{"compound": "Sc2As", "space_group": "P-62m", "method": "HSE06", "calculated E_gap [eV]": 0.00}
{"compound": "Mg₂SrCs₂S₄", "space_group": "C2/m", "system": "biaxially strained by +0.8% in the (001) plane", "method": "r2SCAN", "calculated E_gap [eV]": 3.26}
{"compound": "AgAuRb₂Te₂", "space_group": "C2/m", "system": "constrained to the Rb₂AuAgSe₂ lattice", "method": "LDA", "calculated E_gap [eV]": 0.99}
{"compound": "PtBa₃O₄", "space_group": "I4/mmm", "system": "biaxially strained by +1% in the (001) plane", "method": "r2SCAN", "calculated E_gap [eV]": 2.19}
{"compound": "AgSrAs", "space_group": "P6₃/mmc", "method": "SCAN", "calculated E_gap [eV]": 0.00}
{"compound": "O1-NiO₂", "system": "under uniaxial strain of +1.6% in the [1-100] direction", "method": "HSE06+D3", "calculated E_gap [eV]": 2.54}
{"compound": "Zr4B2SnGe", "space_group": "P-6m2", "system": "on the lattice of Nb4B2SnGe", "method": "HSE06", "calculated E_gap [eV]": 0.00}
{"compound": "Y₂Ge₂O₇", "space_group": "P2₁/m", "method": "r2SCAN+D3(BJ)-ATM", "calculated E_gap [eV]": 4.47}
{"compound": "Zn2AsI", "space_group": "I-42d", "method": "HSE06", "calculated E_gap [eV]": 2.24}
{"compound": "Ca3Zn2Ga", "space_group": "P4/mmm", "system": "-1% biaxial strain in the (100) plane", "method": "WC", "calculated E_gap [eV]": 0.00}
{"compound": "MgLa2Y", "space_group": "I-4m2", "method": "HSE06", "calculated E_gap [eV]": 0.00}
{"compound": "Hg₂Cd₃Se₃Te₂", "space_group": "Cm", "method": "HSE06", "calculated E_gap [eV]": 0.49}
{"compound": "Pb₉Gd₂La", "space_group": "P-3m1", "method": "HISS", "calculated E_gap [eV]": 0.00}
{"compound": "Sr2SeS2", "space_group": "C2/m", "method": "M06-2X", "calculated E_gap [eV]": 4.26}
{"compound": "Ru₄GeSi₃", "space_group": "R3", "system": "at 8 gigapascals", "method": "rev-vdW-DF2", "calculated E_gap [eV]": 0.19}
{"compound": "Hg₂SSe", "space_group": "I4₁/amd", "system": "at 2 gigapascals", "method": "PBEsol+D3(BJ)", "calculated E_gap [eV]": 0.00}
{"compound": "zinc-blende CdTe", "space_group": "F-43m", "system": "-1% biaxial strain in the (110) plane", "method": "LDA", "calculated E_gap [eV]": 0.67, "expt.": "unstrained CdTe (zincblende, F-43m): band gap 1.4 eV"}
{"compound": "FeSr₂BaO₅", "space_group": "Immm", "method": "PBEsol+SOC", "calculated E_gap [eV]": 0.00}
{"compound": "Cs₂SICl₃Br₂", "space_group": "Fmm2", "method": "TASK", "calculated E_gap [eV]": 1.97}
{"compound": "LaZnAl", "space_group": "Imm2", "system": "+2% biaxial strain in the (001) plane", "method": "TM", "calculated E_gap [eV]": 0.00}
{"compound": "PbZn3S4", "space_group": "P-43m", "method": "HSE06", "calculated E_gap [eV]": 1.56}
{"compound": "Te", "space_group": "P3₁21", "method": "HSE06", "calculated E_gap [eV]": 1.01, "expt.": "band gap 0.33 eV"}
{"compound": "ZnB2O4", "space_group": "C2/c", "method": "PBEsol+SOC", "calculated E_gap [eV]": 4.40}
{"compound": "GaPtCa", "space_group": "P6₃/mmc", "method": "HSE06", "calculated E_gap [eV]": 0.00}
{"compound": "Ga3Al2N4P", "space_group": "Cm", "system": "-1% biaxial strain in the (010) plane", "method": "HISS", "calculated E_gap [eV]": 2.13}
{"compound": "Nb₃Ti₂", "space_group": "R-3m", "system": "constrained to the Ti₂W₃ lattice", "method": "PBEsol", "calculated E_gap [eV]": 0.00}
{"compound": "InTl₃Ba₄Sb₄", "space_group": "Cm", "method": "optPBE-vdW", "calculated E_gap [eV]": 0.84}
{"compound": "NaIrF6", "space_group": "R-3m", "method": "HSE06", "calculated E_gap [eV]": 1.81}
{"compound": "AgCuB₂Se₄", "space_group": "P-1", "method": "HSE06", "calculated E_gap [eV]": 0.00}
{"compound": "AlB2-type NbB₂", "system": "(10-10) plane strained biaxially by +1.6%, remaining dimensions unchanged", "method": "PBEsol+SOC", "calculated E_gap [eV]": 0.00, "expt.": "unstrained NbB2 (AlB2 type, P6/mmm): band gap 0 eV (a metal, no gap)"}
{"compound": "RuTi₃", "space_group": "Immm", "method": "HSEsol", "calculated E_gap [eV]": 0.00}
{"compound": "MgZnTe2", "space_group": "I-42d", "system": "+1% biaxial strain in the (110) plane, other dimensions held", "method": "HSE06", "calculated E_gap [eV]": 2.57}